As measured, CaCrO3 (Pnma) has an ordered moment of 1.2 μB (perovskite, for Cr, quoted experimental value). We ran r²SCAN+U on CaCrO3 in Pnma and found that its maximum magnetic moment on an individual atom is 1.63 μ_B, its magnetic polarization J is 0.00 T and its energy by which FM order is favored over the best competing order is -16 meV per magnetic atom.

We ran r2SCAN on Al<sub>3</sub>Be<sub>6</sub>Ca<sub>2</sub>P<sub>9</sub>Sr in P6<sub>3</sub> and found that its total magnetic moment per atom is 0.00 μ_B/atom.

When hexagonal Fe<sub>3</sub>Sn is calculated with r2SCAN, the formation energy is 0.06 eV/atom.

We ran r²SCAN+DMFT at 600 K with a fixed double counting, paramagnetic on Co<sub>3</sub>Ga<sub>2</sub> in R-3m and found that its DMFT bandgap E<sub>g</sub> in the PM phase is 0.0 eV, its largest equal-time local moment ⟨m_z²⟩^(1/2) from dynamical mean-field theory (DMFT) is 1.71 μ_B and its largest long-lived local moment along one axis in paramagnetic DMFT is 1.22 μ_B.